First-principles data

Task: estimate the MS-B86bl result for RuCuGa2 in Fm-3m.
Answer: atomic volume 13.4 Å3/atom

Task: estimate the WC result for Ca4S3Se in P4/mmm.
Answer: atomic volume 23.2 Å3/atom

Task: estimate the PBEsol+D3(BJ) result for KZnAs in P-6m2.
Answer: atomic volume 24.5 Å3/atom
Measurements on KZnAs (P63/mmc) find a volume of 26.43 Å³/atom (diffraction).

Q: What does PBEsol give for SrZn3Ag2 in P6/mmm?
A: The atomic volume is 19.0 Å3/atom.

Q: What does MACE-MPA-0 (machine-learned potential) give for Ta2CoRu5 in I4/mmm (6 GPa)?
A: The atomic volume is 14.2 Å3/atom.

Task: estimate the LDA result for MgZn6O7 in Imm2.
Answer: atomic volume 11.5 Å3/atom

Task: estimate the r2SCAN result for Bi2Te2O7 in C2/m.
Answer: atomic volume 16.8 Å3/atom

Task: estimate the BEEF-vdW result for Pb4GeSn3 in P2.
Answer: atomic volume 39.9 Å3/atom

Q: What does PET-OMAD-S (machine-learned potential) give for Ga3NP2 in Imm2?
A: The atomic volume is 16.7 Å3/atom.

Task: estimate the optPBE-vdW result for MgNi2P2 in I4/mmm.
Answer: atomic volume 13.7 Å3/atom

Task: estimate the HSEsol result for TaNbCu3Al3 in P4mm (+3% biaxial strain parallel to (001)).
Answer: atomic volume 14.8 Å3/atom

Q: What does PBEsol give for AgAu in P4/nmm?
A: The atomic volume is 16.8 Å3/atom.

Q: What does PET-OMat-S (machine-learned potential) give for MoNiSn in P63/mmc?
A: The atomic volume is 15.6 Å3/atom.

Task: estimate the PET-OMAD-S (machine-learned potential) result for SrMg in Pmma.
Answer: atomic volume 35.1 Å3/atom

Q: What does SevenNet-l3i5 (machine-learned potential) give for HfMoGe in Pnma (+3% biaxial strain in the (100) plane)?
A: The atomic volume is 17.7 Å3/atom.

Task: estimate the BEEF-vdW result for LiO (lithium peroxide) in P-62m.
Answer: atomic volume 8.4 Å3/atom
In experiments on LiO (P63/mmc), the volume is 8.47 Å³/atom (diffraction).